DFT results

Calculations on Cd3SeTe2 [P63mc] with HSE06@PBE yield a calculated band gap of 1.1 eV.
Calculations on β-GaSe [P63/mmc] with PBE+D3(BJ) yield a calculated band gap of 0.9 eV. In the lab, GaSe (P63/mmc) shows a band gap of 2.0 eV.
With MACE-MPA-0 (machine-learned potential), we obtain for NbMo [R-3m] a formation energy of -0.1 eV/atom.
Calculations on PbHg2I6 [R3m] with PBE+D3(BJ) yield a formation energy of -0.7 eV/atom.
With PBE, we obtain for Zr2TaCo2Si3 [Cmc21] a density of states within about 0.4 eV of the Fermi level of 0.644 states/eV per atom.
Calculations on Cu12Sn2SiGe [Fmm2] (-2% biaxial strain in the (010) plane) with PBE (remark: doubtful) yield an energy relative to the unstrained cell of 5.389 meV/atom.
Calculations on GaAlP2 [Pmm2] with PBEsol yield an energy relative to the Pm order with 44% unlike pairs of 1.199 meV/atom.
With PBE+D3(BJ), we obtain for LuSe [Fm-3m] (on the lattice of LuS) (remark: without LO-TO splitting) a highest zone-center phonon of 245 cm-1.
Calculations on HfSiO4 [F-43m] (+1% biaxial strain in the (111) plane) with HSE06@PBE yield a calculated band gap of 6.3 eV. As measured, unstrained HfSiO4 (amorphous) has a band gap of 6.0 eV.
With AM05, we obtain for FeNi [Pm-3m] a formation energy of 0.1 eV/atom.
With SevenNet-0 (machine-learned potential), we obtain for Pt2SbAs [P-6m2] (+1% biaxial strain in the (0001) plane) an energy relative to the unstrained cell of 2.161 meV/atom and a mean in-plane stress, positive in tension of 1.751 GPa.
With PBE+D3(BJ), we obtain for NbPtSSe3 [P3m1] a density of states within about 0.2 eV of the Fermi level of 0.490 states/eV per atom.
With PBEsol, we obtain for ScGa3Al4N8 [Pm] a volume of 11 Å³/atom.
Calculations on Ba2MnFeO6 [P4/mmm] with PBE yield a magnetic moment of 0.7 μB/atom.
Calculations on Ac2ZnGe [Fm-3m] with LDA yield a volume of 27 Å³/atom.
Calculations on Zn4Te2SSe [Amm2] with HSE06@PBE yield a calculated smallest direct gap of 1.790 eV.
With HSEsol, we obtain for rutile SnO2 a calculated band gap of 2.2 eV. Measurements on it find a band gap of 3.6 eV (n-type).
Calculations on cubic perovskite CsCdF3 [Pm-3m] with SCAN yield a volume of 18 Å³/atom.
With WC, we obtain for Ti2PtNiSi4 [Pm] a density of states within about 0.2 eV of the Fermi level of 0.605 states/eV per atom.
Calculations on CaCd2PSb [P3m1] with PBEsol yield a lattice constant a of 4.443 Å, a lattice constant c of 7.233 Å, a density of 5.608 g/cm³ and a mean distance to the nearest neighbour of 2.782 Å.
Calculations on Ti2Ta2NbCo5 [P4/mmm] with PBE yield a volume of 14 Å³/atom.
With optB88-vdW, we obtain for MgZnHF3 [Cmcm] a volume of 11 Å³/atom.
Calculations on DyTbVB2 [Pnma] with PBE yield a volume of 18 Å³/atom.
Calculations on SiGeS4 [P21] with revPBE yield a hole mass (harmonic mean over directions) of 1.633 m_e.
With PW91, we obtain for Co2NiSi6 [Immm] a formation energy of -0.4 eV/atom.
With HSE06@PBE, we obtain for Na2LiTlF6 [Fm-3m] a calculated band gap of 5.3 eV.
With PBEsol, we obtain for Ru3Pd2Ge2Si3 [Cmmm] (at 1.5 GPa) a density of states within about 0.2 eV of the Fermi level of 0.310 states/eV per atom.
With PET-OMat-S (machine-learned potential), we obtain for TaNbMo2P4 [Imm2] a bulk modulus of 197 GPa.
With PBE, we obtain for HfTaNbC3 [P-3m1] (P-3m1 order with 0% unlike pairs) a density of 11.60 g/cm³, a mean distance to the nearest neighbour of 2.257 Å, a lattice constant a of 3.208 Å and a lattice constant c of 15.69 Å.
With PBEsol, we obtain for FeCoSi4 [R-3m] (+1.2% uniaxial strain along [1-100]) a volume of 13 Å³/atom.
With rigid-ion Morse (force field), we obtain for orthorhombic tridymite (SiO2) [C2221] a volume of 15 Å³/atom. Experiment gives SiO2 (C2221) a volume of 15.08 Å³/atom (diffraction).
With HSE06, we obtain for Rb2VNbO6 [Fm-3m] (on the lattice of Rb2TaNbO6) a calculated smallest direct gap of 1.490 eV.